DFT results

At the r²SCAN level, orthorhombic Co5Mo2Pt in Amm2 shows a computed Eg of 0.0 eV.
According to GGA-PBEsol, orthorhombic CHf3O2 in Immm (-1% biaxial strain in the (001) plane) has a minimum optical phonon frequency ω_min at the Γ point (imaginary modes negative) of 77.73 1/cm.
According to r2SCAN+D3(BJ)-ATM, HgMoO4 in C2/c has a static dielectric constant ε0 of 12.
At the r²SCAN level, rhombohedral CsIrS2 in R3m shows a cell volume per atom of 23 A^3/atom.
According to GGA-PBEsol, triclinic Cd2Mg4Se5Te in P1 has a cell volume per atom of 28 A^3/atom.
At the r²SCAN level, orthorhombic Mg4STe3 in Amm2 shows a cell volume per atom of 31 A^3/atom.
According to r²SCAN, orthorhombic MgS2Te2Zn3 in Amm2 has a minimum optical phonon frequency ω_min at the Γ point (imaginary modes negative) of 47.26 1/cm.
According to GGA-PBEsol, rhombohedral AsRbSn in R3m has an average electron effective mass of 0.07 mₑ.
According to r²SCAN, Al2BP3 in P3m1 (-0.5% biaxial strain in the (0001) plane) has a unit cell dimension a of 3.635 Å, a lattice parameter c of 9.142 Å, a density ρ of 2.503 g/cm^3, an average nearest-neighbor distance of 2.168 Å, a distance from boron to the closest atom in its first coordination shell of 1.972 Å and a longest center-to-vertex distance in the B coordination polyhedron of 2.188 Å.
At the r2SCAN+D3(BJ) level, BiSb3P4Se4 in P1 shows an average electron effective mass of 0.38 mₑ.
At the HISS level, orthorhombic Hg3SeTe3Zn in Pmm2 (+1.6% biaxial strain in the (001) plane) shows a computed Eg of 0.6 eV.
At the GGA-PBEsol level, trigonal HgPb2S4Zn in P3m1 shows an average electron effective mass of 0.68 mₑ.
According to LAK, Ti4MoIr3 in I4/mmm has an electronic density of states near the Fermi level (within about 0.2 eV) of 0.491 states/eV per atom.
According to r²SCAN, rhombohedral CTa2 in R-3m has a cell volume per atom of 14 A^3/atom. Measurements on CTa2 (P-3m1) find a volume of 13.77 Å³/atom (293 K, diffraction).
At the r²SCAN level, tetragonal Ca2EuGaZn2 in I4/mmm shows a magnetic moment per atom of 1.2 Bohr magnetons per atom.
At the DSH level, Li3SbS3Te in R3m shows a computed Eg of 3.9 eV.
At the r²SCAN level, CrB-type BNb in Cmcm (-1.6% biaxial strain in the (001) plane) shows a minimum optical phonon frequency ω_min at the Γ point (imaginary modes negative) of 228.6 1/cm.
At the LDA (VWN) level, cubic F3InV in Pm-3m shows a max. atomic spin moment ms of 2.341 μB.
According to GGA-PBEsol, rhombohedral AuCo2La in R3m has a B0 of 101 GPa.
At the r²SCAN level, tetragonal Ge4SeTe3 in P4/mmm shows a ΔHf of 0.0 eV per atom.
At the PBEsol+SOC level, TaRu4CN4 in P3m1 shows an electronic density of states near the Fermi level (within about 0.2 eV) of 0.808 states/eV per atom.
According to r2SCAN-L, trigonal CdI6Pb2 in P-31m (-0.75% biaxial strain in the (0001) plane) has a computed direct band gap of 2.890 eV.
According to optB86b-vdW, Ba3RhO6 in C2/m (remark: not the ground state) has a magnetic moment per atom of 0.3 Bohr magnetons per atom.
At the GGA-PBEsol level, LaCu2Si in R-3m shows a B0 of 97 GPa.
At the GGA-PBEsol level, orthorhombic Lu3P6YZr2 in Amm2 (+1.5% biaxial strain in the (010) plane, other dimensions held) shows an electronic density of states near the Fermi level (within about 0.4 eV) of 0.271 states/eV per atom, a ΔE vs. the undeformed cell of 8.040 meV/atom and an average in-plane stress (tensile positive) of 4.196 GPa.
At the GGA-PBEsol level, monoclinic AsBr5K2 in C2 (remark: doubtful) shows a hole conductivity effective mass (directional harmonic mean) of 1.460 mₑ.
According to PET-OMAD-S (machine-learned potential), Nb2Ru in P-3m1 (at 8 GPa) has a cell volume per atom of 15 A^3/atom.
At the PET-OMAD-S (machine-learned potential) level, tetragonal Au2BaCaZn in I-4m2 shows an elastic modulus C44 of 11.49 GPa, a Poisson's ratio from the Hill-averaged bulk and shear moduli of 0.381, a speed of sound (longitudinal, polycrystalline) of 2.783 km s⁻¹, a polycrystalline transverse sound velocity of 1.221 km s⁻¹ and an elastic Debye temperature θD of 139.5 K.
According to PET-OMat-S (machine-learned potential), IrSiGe in Pmn21 has a polycrystalline transverse sound velocity of 2.611 km s⁻¹ and an elastic Debye temperature θD of 340.6 K.
According to PET-OMat-S (machine-learned potential), tetragonal C2Eu in I4/mmm (+3% biaxial strain in the (001) plane, other dimensions held) (remark: without LO-TO splitting) has a top zone-centre optical mode of 1762 1/cm. In experiments on unstrained C2Eu (C2/c), the highest zone-centre phonon is 1837 cm⁻¹ (powder, Raman).
According to AM05, monoclinic CN3Nb2Ru2 in P2/m has an electronic density of states near the Fermi level (within about 0.2 eV) of 0.439 states/eV per atom.
According to GGA-PBEsol, V8SiGe3 in P422 has a minimum optical phonon frequency ω_min at the Γ point (imaginary modes negative) of 83.66 1/cm.